DFT-r2SCAN predicts that the rhombohedral W₆Mo(404̄1) surface in R3̄ has a work function of 4.29 eV.
r2SCAN+rVV10 predicts that the triclinic CuS₂Br₆(111̄) surface in P1̄ has a work function of 5.99 eV.
DFT-r2SCAN gives the tetragonal Hf₄AlP(112) surface in I422 a work function of 3.70 eV.
DFT-r2SCAN gives the monoclinic HfZr₂C₂(131) surface in C2/m a work function of 3.45 eV.
r2SCAN+rVV10 gives the cubic La₃MgO(110) surface in Pm3̄m a work function of 2.80 eV.
DFT-r2SCAN gives the orthorhombic Mg₆Pt(110) surface in Cmcm a work function of 3.62 eV.
r2SCAN+rVV10 predicts that the orthorhombic Cu₅Si₂(151) surface in Cmcm has a work function of 4.77 eV.
DFT-r2SCAN gives the (10-12) surface of Sc2SbP in P63/mmc a work function of 3.25 eV.
DFT-PBEsol predicts that the monoclinic Sc₂NiAs(001) surface in P2₁/m (no spin) has a work function of 2.70 eV.
DFT-r2SCAN gives the monoclinic LaN₂(201̄) surface in C2/c a work function of 2.26 eV.
DFT-r2SCAN gives the tetragonal La₂Pd₄GaGe₃(112) surface in P4̄m2 a work function of 3.77 eV.
DFT-r2SCAN gives the orthorhombic Hf₂ZrZnN(130) surface in Cmcm a work function of 3.84 eV.
DFT-r2SCAN predicts that the orthorhombic Gd₃GaO(001) surface in Pnma has a work function of 2.85 eV.
DFT-PBEsol gives the tetragonal YCu₂Si₂(102) surface in I4/mmm a work function of 3.68 eV.
Measurements on Bi (R-3m) find a work function of 4.23 eV (single crystal, (111) face, two-photon photoemission). r2SCAN+rVV10 gives the monoclinic Bi(111) surface in C2/m a work function of 4.11 eV.
DFT-r2SCAN predicts that the orthorhombic ScVP(101) surface in Pnma has a work function of 3.25 eV.
DFT-r2SCAN gives the CsCl-type MnHg(211) surface a work function of 4.22 eV.
r2SCAN+rVV10 gives the (010) surface of HfBi in Cmcm a work function of 4.34 eV.
r2SCAN+rVV10 predicts that the orthorhombic Ca₂BiO₄(011) surface in Pbam has a work function of 3.95 eV.
DFT-r2SCAN predicts that the (010) surface of Mg5Cd6 in Cmmm has a work function of 3.89 eV.
DFT-r2SCAN gives the cubic NiGaSn(100) surface in F4̄3m (no spin) a work function of 4.34 eV.
DFT-r2SCAN gives the monoclinic Zr₂NiCu(201̄) surface in P2₁/m (no spin) a work function of 3.58 eV.
DFT-r2SCAN predicts that the orthorhombic HfCoAl₂(021) surface in Cmcm (no spin) has a work function of 4.06 eV.
r2SCAN+rVV10 gives the (103) surface of CaY2O2 in I4/mmm a work function of 2.99 eV.
DFT-r2SCAN predicts that the monoclinic Y₃AsSe₂(131) surface in C2/m has a work function of 2.59 eV.
DFT-r2SCAN gives the (112) surface of La4MgTi3O12 in P-1 a work function of 3.04 eV.
DFT-r2SCAN gives the cubic Zr₃Al₂N(211) surface in P4₁32 a work function of 3.37 eV.
DFT-r2SCAN gives the orthorhombic Fe₃Al₂Si₄(110) surface in Cmcm (no spin) a work function of 4.68 eV.
DFT-r2SCAN predicts that the monoclinic MnFeSi₂(101̄) surface in P2₁ has a work function of 4.87 eV.
DFT-r2SCAN predicts that the trigonal Ti₂Re(0001) surface in P3̄m1 has a work function of 3.58 eV.
DFT-r2SCAN predicts that the tetragonal Pd₉ZnSb₂(111) surface in P4/mmm has a work function of 4.52 eV.
DFT-r2SCAN predicts that the gamma-MoNi₃(011) surface (no spin) has a work function of 5.03 eV.